Calculated properties

Calculations on VH2 [I4/mmm] with DFT-r2SCAN yield a volume per atom of 6.7 Å3/atom. In experiments on VH2 (Fm-3m), the volume is 6.49 Å³/atom (diffraction).
With DFT-HSE06, we obtain for Lu2MoO6 [No. 13] a calculated minimum direct energy gap of 3.74 eV.
Calculations on MoBO3 [P63/m] with DFT-HSE06 yield a largest local moment of 1.62 μB and a volume magnetization μ_0M of 0.00 T.
With DFT-r2SCAN, we obtain for ZrSn3O8 [No. 47] a volume per atom of 12.3 Å3/atom.
Calculations on Na2SnCl4 [Fmm2] with r²SCAN+rVV10 yield a volumetric mass density of 2.80 g/cm³ and an atomization energy per atom of 3.28 eV per atom.
Calculations on Ba5Zr2Ti2WN10 [No. 75] with r²SCAN+rVV10 yield a volumetric mass density of 6.38 g/cm³, a decomposition energy ΔE_d (compound minus competing phases) of 106 meV per atom, an atomization energy per atom of 5.88 eV per atom and an electronic density of states at the Fermi level N(E_F) of 0.38 per eV per atom.
Calculations on Hg2Ta3Se6 [P3m1] (gap: HSE06) with Meep, on PBEsol yield a reticle-induced offset in best focus between two pitches of 6.5 nm and a dense-line contrast of the mask of 94.3 %.
Calculations on ordered Au2Ga0.4Al6.6N7 [No. 156] with DFT-r2SCAN yield a net spin moment of 0.01 μ_B/atom.
Calculations on CuBeSe2 [No. 122] with DFT-r2SCAN yield an E_form of -0.50 eV per atom.
Calculations on LiBiS2 [No. 62] with DFT-r2SCAN yield an E_form of -0.84 eV per atom.
Calculations on orthorhombic iron ditelluride (temperature: 300, carriers: electrons, doping: 19) with r²SCAN's bands with HSE06's correction to the gap (with spin-orbit coupling) yield a calculated E_g^SOC of 1.06 eV. When it is measured, the band gap is 0.92 eV (marcasite, polycrystal, thermal gap, from data above 600 K).
Calculations on spinel MgRh2O4 with r²SCAN+rVV10 yield an E_form of -1.54 eV per atom.